DFT results

[PBEsol] wurtzite AlN in P63mc: isotropic shear modulus μ (Hill approximation) = 119.3 GPa, polycrystalline Young's modulus (Hill) = 298.9 GPa, C11 = 379.8 GPa, C12 = 137.2 GPa, C13 = 107.3 GPa [measured: shear modulus 130 GPa, Young's modulus 345 GPa (298 K), C11 410 GPa, C12 148.5 GPa (single crystal, ultrasonic pulse-echo), C13 98.9 GPa (single crystal, ultrasonic pulse-echo)]
[HSE06@PBE] AlB₇N₈ in P-6m2, at 1 GPa: calculated minimum direct band gap = 4.062 eV
[rev-vdW-DF2] LaPd₅ in P6/mmm, on the lattice of LaCo5: calculated bandgap energy = 0.00 eV
[LDA] InBSb₂ in P-4m2: formation energy = 0.39 eV atom⁻¹
[rev-vdW-DF2] ZnSnO₂ in P4mm, at 2 GPa: volume per atom = 15.9 Å³ per atom
[PBE] rutile niobium dioxide: volume per atom = 12.0 Å³ per atom [measured: NbO2 (I41/a): volume 11.72 Å³/atom (diffraction)]
[r2SCAN] TiCrBi in P-62m (remark: doubtful): magnetization M = 0.82 μ_B/atom
[r2SCAN] AgMgAuSn in F-43m, at 3 GPa: density of states within about 0.2 eV of the Fermi energy = 0.270 states/eV per atom, mean magnitude of the group velocity on the Fermi surface = 9.160 10⁵ m/s
[MACE-MPA-0 (machine-learned potential)] HfV₂O₆ in P-3m1 (remark: without LO-TO splitting): highest-frequency Γ mode without LO–TO splitting = 543 cm-1
[WC] tetragonal PbTiO3 in P4mm (remark: without LO-TO splitting): highest-frequency Γ mode without LO–TO splitting = 592 cm-1 [measured: highest zone-centre phonon 626.8 cm⁻¹ (tetragonal perovskite, ceramic, 300 K, unpolarised Raman)]
[PBEsol] As₂AlNP₂ in P3m1 (remark: without LO-TO splitting): highest-frequency Γ mode without LO–TO splitting = 496 cm-1
[HSE06@PBE] B20 RuGe in P2₁3: calculated bandgap energy = 0.31 eV [measured: band gap 0.15 eV (B20 cubic, ceramic, electrical resistivity)]
[PBEsol] YVAl6 in Cmmm, Amm2 order with 80% unlike pairs: formation energy = -0.25 eV atom⁻¹
[PBE] Dy₂CoSi₂ in C2/m: unit-cell edge length a = 10.44 Å, cell length b = 4.131 Å, length of lattice vector c = 9.990 Å, angle between the a and c axes of the conventional cell = 119.3 ° [measured: a = 10.395, b = 4.134, c = 9.966 Å (on the paper's own axes)]
[PBEsol] Hf₂Mo₂CN₃ in P-6m2, +1.5% uniaxial strain along [11-20]: average strain perpendicular to the loading direction = -0.337 %
[PBEsol] rhombohedral double perovskite Ba₂BiTaO₆, +2% uniaxial strain along [0001]: unit-cell edge length a = 6.052 Å, length of lattice vector c = 14.94 Å, density = 7.994 g/cm3, nearest-neighbor distance averaged over all atoms = 2.175 Å, shortest O–neighbor distance in the first coordination shell = 1.998 Å, distance from O to its farthest first-shell neighbor = 1.998 Å